xenotime yttrium phosphate by PBEsol, harmonic, on the crystal relaxed again in that (remark: without LO-TO splitting) -> highest-frequency Γ mode without LO–TO splitting 1036 cm^-1; vs measured: highest zone-centre phonon 1058 cm⁻¹ (Raman)
NaBa₂Cu₃S₅ (C2/m, #12) by BEEF-vdW -> cell length a 16.702 Å, b-axis lattice constant 5.618 Å, cell parameter along the c axis 10.475 Å, lattice parameter β 98.46 deg
NaInTe2 (I4/mcm) by DFT (r2SCAN) -> E_coh 2.75 eV atom⁻¹
matlockite-type lanthanum oxychloride by r²SCANh -> formation energy from the elements -3.55 eV atom⁻¹; vs measured: formation enthalpy -243.8 kcal/mol (298 K)
NaMgF3 (Pnma) by RPBE -> cell length a 5.673 Å, b-axis lattice constant 7.927 Å, cell parameter along the c axis 5.538 Å; vs measured: a = 5.483, b = 7.647, c = 5.342 Å (175 K, diffraction, on the paper's own axes)
trirutile zinc tantalate by revPBE+D3 -> electronic dielectric constant 5.52
RhGe (Pnma) by vdW-DF2 -> cell volume per atom 17.5 A^3/atom; vs measured: volume 15.01 Å³/atom (diffraction)
face-centered cubic strontium by PBE+D3 -> cell length a 5.929 Å; vs measured: a = 6.085 Å (α, cF4)
molybdenum tribromide (MoBr₃) (Pmmn, #59) by vdW-DF-cx -> site-resolved spin magnetic moment of Mo 1.47 μ_B
tetradymite-type Sb₂Te₂Se by optB88-vdW -> cell length a 4.258 Å, cell parameter along the c axis 30.262 Å; vs measured: a = 4.188, c = 29.937 Å (302 K, diffraction)
chalcopyrite silver indium selenide (I4̄2d, #122), after r2SCAN+rVV10 structural relaxation by r²SCANh -> calculated E_g (direct) 0.94 eV; vs measured: band gap 1.2 eV (chalcopyrite, 298 K)
Fe2P-type dinickel phosphide by hybrid DFT (HSE06) -> formation energy from the elements -0.54 eV atom⁻¹; vs measured: formation enthalpy -44 kcal/mol (298 K)
orthorhombic LGSe by SCAN -> cell length a 6.867 Å, b-axis lattice constant 8.242 Å, cell parameter along the c axis 6.586 Å; vs measured: a = 6.832, b = 8.237, c = 6.535 Å (diffraction, on the paper's own axes)
yttrium lithium fluoride (LiYF₄) (I4₁/a, #88) by rVV10 -> isotropic modulus of rigidity 33.4 GPa, isotropic Young's modulus 88.5 GPa, Poisson coefficient ν in the isotropic approximation 0.325, elastic tensor component C11 123 GPa, elastic tensor component C12 54.6 GPa, elastic tensor component C13 63.2 GPa; vs measured: shear modulus 32 GPa, Young's modulus 92 GPa (Voigt average of ultrasonic elastic constants), Poisson's ratio 0.33 (laser rod material), C11 121 GPa (ultrasonic), C12 60.9 GPa (single crystal), C13 52.6 GPa (ultrasonic)
lithium iodate (LiIO₃) (P6₃, #173) by r²SCAN+D4 -> static relative permittivity 7.7; vs measured: static permittivity 6.6 (for longitudinal-wave transducer element)
zinc-blende GaN (F-43m) by r²SCAN+rVV10 -> formation energy from the elements -0.71 eV atom⁻¹; vs measured: GaN (P63mc): formation enthalpy -130 kJ/mol (a quantity whose measured values have been debated)
cubic perovskite potassium cobalt fluoride by PBEsol+U, on the crystal relaxed again in that -> highest Γ phonon frequency (with NAC) 522 cm^-1
titanium trisulfide (TiS₃) (P2₁/m, #11) by MS2 -> cell length a 5.020 Å, b-axis lattice constant 3.406 Å, cell parameter along the c axis 9.154 Å, lattice parameter β 97.29 deg; vs measured: a = 4.973, b = 3.405, c = 8.815 Å (powder XRD at room temperature, on the paper's own axes)
K2SO4 (Pnma) by B3LYP -> elastic tensor component C33 46.9 GPa, elastic tensor component C44 5.3 GPa, elastic tensor component C66 17.0 GPa
AlB2-type manganese diboride (P6/mmm, #191) by BEEF-vdW (remark: in its own antiferromagnetic order) -> magnetic moment per atom 0.00 μ_B/atom; vs measured: saturation moment per atom 0.0833 μB (AlB2 type, bulk magnetic measurements)
SmPd2Al3 (P6/mmm) by vdW-DF3-opt2 -> formation energy from the elements -0.86 eV atom⁻¹
jeppeite (potassium hexatitanate) by B3LYP -> calculated VBM–CBM gap 4.71 eV; vs measured: band gap 3.5 eV (powder)
monoclinic copper(II) fluoride by HSEsol -> site-resolved spin magnetic moment of Cu 0.81 μ_B; vs measured: ordered moment 0.75 μB (monoclinic distorted rutile, for Cu, neutron powder diffraction)
fayalite (iron orthosilicate) by DFT (r2SCAN) (remark: in its own antiferromagnetic order) -> magnetic moment per atom 0.00 μ_B/atom